Calculations on Ba6Al3InO12 (space group Amm2) with HSE06 hybrid DFT (remark: doubtful: it includes the strain energy of another functional's geometry) yield an enthalpy of mixing ΔH_mix from the I4/mmm end members Ba3In2O6 and Ba3Al2O6 of 4.473 meV/atom. With HSE06 hybrid DFT, we obtain for GeO2 (space group Pnma) a calculated energy band gap of 5.06 eV. As measured, GeO2 (rutile, P42/mnm) has a band gap of 4.68 eV (10 K, optical absorption). With r2SCAN meta-GGA, we obtain for NiPtSi2 (space group P21/m, No. 11) a unit cell dimension a of 5.307 Å, a cell parameter along the b axis of 3.488 Å, a unit cell dimension c of 5.846 Å, a crystallographic density Dx of 9.512 g/cm³, a mean nearest-neighbour distance of 2.329 Å and a lattice parameter β (conventional cell) of 90.32 degrees. With HSE06 hybrid DFT, we obtain for the point defect v_In× (site 2 of 4) in AlAsIn2Sb2 (space group Pm, No. 6) (24-atom cell, chemical potentials of the pure elements) (remark: doubtful) an E_f of 3.08 eV. With HSE06 hybrid DFT, we obtain for HgTe3Zn2(010) surface (space group Imm2, No. 44) (film 13.2 angstroms in thickness) an E_vac − E_VBM of 5.46 eV. With SCAN+rVV10, we obtain for the point defect Te_Sb (next to 4 In) in AlIn5P3Sb3 (space group Cm, No. 8) (on 1 of 9 sublattice sites) (remark: doubtful: it includes the strain energy of another functional's geometry) an energy of substitution of -0.08 eV. With HSE06 hybrid DFT, we obtain for Cd2Hg2Te7Zn3 (space group Cm, No. 8) a calculated largest energy gap near the Fermi level of 0.986 eV and a calculated ε(lowest unoccupied) − ε(highest occupied) of 0.986 eV. With SOGGA, we obtain for the point defect Sc_Ta (14-fold site) in Ge4Ta3Zr2 (space group P21/c, No. 14) (on 1 of 12 sublattice sites) a density of electronic states g(E) within roughly 0.4 eV on either side of the Fermi level of 0.325 states/eV per atom. Calculations on the point defect v_H× in HPoRb3 (space group R-3m, No. 166) (35-atom cell, chemical potentials of the pure elements) with HSE06 hybrid DFT (remark: doubtful: it includes the strain energy of another functional's geometry) yield an E_f of 1.07 eV. With DFT (PBEsol), we obtain for GeIrMg (space group P-62m, No. 189) a GH of 56.60 GPa, a VRH Young's modulus of 151.2 GPa, a c11 of 269.0 GPa, a c12 of 127.4 GPa, a c13 of 108.0 GPa and a c33 of 188.3 GPa. Calculations on HgLaPd(10-10) surface (space group P-62m, No. 189) (film 20.0 angstroms in thickness) with r2SCAN meta-GGA yield a surface energy of 1.11 J m⁻². Calculations on Co2FeGa4 (space group I4/mmm, No. 139) with r2SCAN meta-GGA (remark: doubtful: two programs disagree under PBEsol) yield a density of electronic states g(E) within roughly 0.4 eV on either side of the Fermi level of 0.352 states/eV per atom. With HSE06 hybrid DFT, we obtain for Ag3K3Sb2 (space group R-3m, No. 166) a calculated largest energy gap near the Fermi level of 1.744 eV and a calculated ε(lowest unoccupied) − ε(highest occupied) of 1.744 eV. Calculations on the point defect Al_Ga× (site 1 of 2) in AlGa3Ir4 (space group P4/mmm, No. 123) (32-site supercell) with MS-PBEl yield a density of electronic states g(E) within roughly 0.4 eV on either side of the Fermi level of 0.310 states/eV per atom. With HSE06 hybrid DFT, we obtain for the point defect Ag_Bi in Bi2GeTe4 (space group R-3m, No. 166) (on 1 of 8 sublattice sites) (remark: doubtful: it includes the strain energy of another functional's geometry) an energy of substitution of 1.45 eV. With r²SCAN+rVV10, we obtain for chalcopyrite AgGaSe2 a calculated largest energy gap near the Fermi level of 0.808 eV and a calculated ε(lowest unoccupied) − ε(highest occupied) of 0.808 eV. As measured, AgGaSe2 (I-42d) has a band gap of 1.8 eV (chalcopyrite, 298 K). Calculations on Bi2Pd4Sr (space group P42/mnm, No. 136) with DFT (PBEsol) yield an enthalpy of formation of -0.45 eV atom⁻¹. With optB88-vdW, we obtain for Al5CuTi (space group R3m, No. 160) a density of electronic states g(E) within roughly 0.4 eV on either side of the Fermi level of 0.584 states/eV per atom. With DFT (PBEsol), we obtain for Au4Mg3Pd2Zn3 (space group Imm2, No. 44) a speed of sound (shear waves, polycrystal) of 1.476 km s⁻¹ and a θD^el of 199.3 K. Calculations on the (001) surface of OsAl2 (space group I4/mmm) (4.1 Å film) with DFT (PBEsol) (remark: doubtful) yield a workfunction of 3.53 eV. With r2SCAN meta-GGA, we obtain for the point defect v_Si× (4-fold site) in NiRuSi2Ta2 (space group R3m, No. 160) (24-site supercell) a calculated ε(lowest unoccupied) − ε(highest occupied) of 0.045 eV. With r2SCAN meta-GGA, we obtain for the point defect v_Te× (next to 3 Bi and 3 Sb) in a sheet of BiSbTe3 (20-site supercell) a calculated largest energy gap near the Fermi level of 0.445 eV and a calculated ε(lowest unoccupied) − ε(highest occupied) of 0.445 eV. Calculations on the point defect Te_P in AlGa3P2Sb2 (space group C2, No. 5) (on 1 of 8 sublattice sites) with r²SCAN-L (remark: doubtful: it includes the strain energy of another functional's geometry) yield an energy of substitution of 1.19 eV. With mBEEF, we obtain for C6Ta3Ti2V (space group P-1, No. 2) a density of electronic states g(E) within roughly 0.4 eV on either side of the Fermi level of 0.347 states/eV per atom.